{"compound": "(112̄0) ordered Si₀.₅Ge₀.₅ surface", "space_group": "P3̄m1, trigonal", "system": "9.9 Å slab, dangling bonds saturated with H", "method": "PBE", "electron affinity [eV]": 3.47}
{"compound": "Cr3Si-type triniobium aluminide", "method": "PET-OMat-S (machine-learned potential)", "volume [Å³/atom]": 17.7}
{"compound": "LaAlGe", "space_group": "I41md", "system": "(110) surface, 7.6 Å film", "method": "PBE", "remark": "doubtful: it includes the strain energy of another functional's geometry", "surface energy [J/m2]": 0.96}
{"compound": "CaSnGeO5", "space_group": "C2/c", "method": "LDA", "remark": "doubtful", "hole mass (harmonic mean over directions) [m_e]": 3.026}
{"compound": "SnHf₃O₈", "space_group": "P4̄3m, cubic", "system": "neutral missing oxygen atom (3-fold site), cell size N_atoms = 24", "method": "HSE06@PBE", "calculated widest gap near the Fermi level [eV]": 3.358, "calculated gap between filled and empty levels [eV]": 3.358}
{"compound": "(1 1 0) tetragonal AISe surface", "system": "t_film = 13.1 Å", "method": "r²SCAN", "surface energy [J/m2]": 0.35}
{"compound": "VTiCN", "space_group": "R3m", "method": "PBEsol", "density of states within about 0.2 eV of the Fermi level [states/eV per atom]": 0.411, "mean Fermi velocity [10⁵ m/s]": 4.373}
{"compound": "NbSi2", "system": "(0001) film, about 9 Å thick, with Mo for the outermost Nb", "method": "PBEsol", "mean distance to the nearest neighbour [Å]": 2.508, "height between the outermost atoms [Å]": 6.602, "distance from a replaced site to the nearest atom of the rest of the film [Å]": 2.437}
{"compound": "Co₄MgCaO₈", "space_group": "Amm2, orthorhombic", "method": "r2SCAN+rVV10", "remark": "doubtful", "hole mass (harmonic mean over directions) [m_e]": 6.840}
{"compound": "(112̄0) In₂NP surface", "space_group": "P3m1, trigonal", "system": "t_film = 3.9 Å", "method": "PBE", "mean distance to the nearest neighbour [Å]": 2.173, "distance between the film's outermost nuclei [Å]": 3.028, "shortest distance between two atoms [Å]": 2.063}
{"compound": "PbSb2O6", "space_group": "P-31m", "experimental value": "volume = 14.54 Å³/atom (diffraction)", "method": "PBE", "volume [Å³/atom]": 15.3}
{"compound": "(1 1 1) Pt₃Gd surface", "space_group": "Pm3̄m, cubic", "system": "t_film = 9.4 Å", "method": "PBEsol", "net moment [μB/atom]": 1.78}
{"compound": "SnGe₄C", "space_group": "P3m1, trigonal", "system": "neutral missing germanium atom (next to 4 Ge), 24-atom supercell, referenced to the pure elements", "method": "optB86b-vdW", "remark": "doubtful: it includes the strain energy of another functional's geometry", "defect formation energy [eV]": 0.08}
{"compound": "CaMgGe4O10", "space_group": "P1", "method": "HSE06@PBE", "calculated band gap [eV]": 4.46}
{"compound": "ordered Sn₀.₁Si₀.₄Ge₀.₅", "space_group": "I4̄m2, tetragonal", "method": "r²SCAN", "lattice constant a [Å]": 3.998, "lattice constant c [Å]": 28.34}
{"compound": "(0 1 0) ordered Ta₀.₅Nb₀.₅WMo surface", "space_group": "Amm2, orthorhombic", "system": "t_film = 6.8 Å", "method": "PBE", "remark": "doubtful: it includes the strain energy of another functional's geometry", "surface energy [J/m2]": 2.86}
{"compound": "1T-hafnium(IV) sulfide", "system": "2D form, 3 layers thick", "method": "optB88-vdW", "remark": "doubtful: the cell isn't fully relaxed", "ionization energy [eV]": 6.73}
{"compound": "Hf5ZrNi3Pt3Ge6", "space_group": "Pmm2", "method": "PBE", "remark": "doubtful: it includes the strain energy of another functional's geometry", "energy of mixing from Zr2NiPtGe2 and Hf2NiPtGe2 in the P-4m2 structure [meV/atom]": -3.807}
{"compound": "In₂Zn₃O₆", "space_group": "R3m, rhombohedral", "system": "aluminum substitutional on zinc (site 3 of 3), 16.7% Al doping", "method": "PBEsol", "remark": "doubtful", "net spin moment of the cell [μB]": 0.118, "largest spin moment on one atom [μB]": 0.026}
{"compound": "MoSe₂ (molybdenum(IV) selenide)", "space_group": "P6₃/mmc, hexagonal", "system": "iron substitutional on molybdenum, doped at 1 in 8, biaxially strained by -2% in the (0001) plane", "method": "optB86b-vdW+U", "net spin moment of the cell [μB]": 2.001, "largest spin moment on one atom [μB]": 3.019}
{"compound": "ordered Cd₀.₂Hg₀.₂Zn₀.₆S", "space_group": "R3m, rhombohedral", "method": "PBEsol", "lattice constant a [Å]": 3.910, "lattice constant c [Å]": 48.66, "density [g/cm³]": 5.175, "mean distance to the nearest neighbour [Å]": 2.361, "shortest distance between two atoms [Å]": 2.305}
{"compound": "ordered In₀.₅Al₀.₅P₀.₅As₀.₅", "space_group": "Pm, monoclinic", "system": "tin substitutional on arsenic (site 2 of 3), sublattice concentration 1/6", "method": "r²SCAN", "remark": "doubtful: the moment doesn't fit the electron count, so bands are partly filled on this k-mesh", "calculated widest gap near the Fermi level [eV]": 0.479, "calculated gap between filled and empty levels [eV]": 0.000}
{"compound": "VTiO₄", "space_group": "Cmmm, orthorhombic", "method": "PBEsol", "density of states within about 0.4 eV of the Fermi level [states/eV per atom]": 0.432, "spin polarisation near the Fermi level [%]": 86.26, "largest spin moment on one atom [μB]": 0.916}
{"compound": "SnS₂ (stannic sulfide)", "space_group": "I4̄2d, tetragonal", "system": "neutral hydrogen interstitial, 30-atom supercell, Sn-rich conditions", "method": "PBEsol", "remark": "doubtful: it includes the strain energy of another functional's geometry", "defect formation energy [eV]": 0.74}
{"compound": "VTaP₂", "space_group": "Imm2, orthorhombic", "method": "PET-OMat-S (machine-learned potential)", "energy of formation [eV/atom]": -0.83}
{"compound": "(112̄0) GaZnPtSr surface", "space_group": "R3m, rhombohedral", "system": "t_film = 10.9 Å", "method": "revPBE", "work function [eV]": 3.43}
{"compound": "(1 1 0) CuPt₂Co surface", "space_group": "Pmmm, orthorhombic", "system": "t_film = 6.5 Å", "method": "PBEsol", "surface energy [J/m2]": 1.95}
{"compound": "2H-cadmium diiodide", "system": "2D form, 3 layers thick", "method": "HSE06@PBE", "ionization energy [eV]": 6.82}
{"compound": "CuO (copper monoxide)", "space_group": "P4₂/mmc, tetragonal", "system": "chlorine substitutional on oxygen, sublattice concentration 1/16", "method": "SevenNet-0 (machine-learned potential)", "substitution energy [eV]": 1.33}
{"compound": "AlNbO₄ (aluminum orthoniobate)", "space_group": "Cmc2₁, orthorhombic", "method": "SevenNet-l3i5 (machine-learned potential)", "volume [Å³/atom]": 12.5}
{"compound": "W2MoS3Se3", "space_group": "Cm", "system": "sheet, 2 layers", "method": "HSE06@PBE", "remark": "doubtful", "electron affinity [eV]": 3.69}
{"compound": "In2GaAs3", "system": "(11-20) film, about 11 Å thick ({110} on the underlying cubic axes)", "method": "PBE", "lattice constant a [Å]": 7.399, "lattice constant b [Å]": 10.48, "mean distance to the nearest neighbour [Å]": 2.567, "height between the outermost atoms [Å]": 9.283}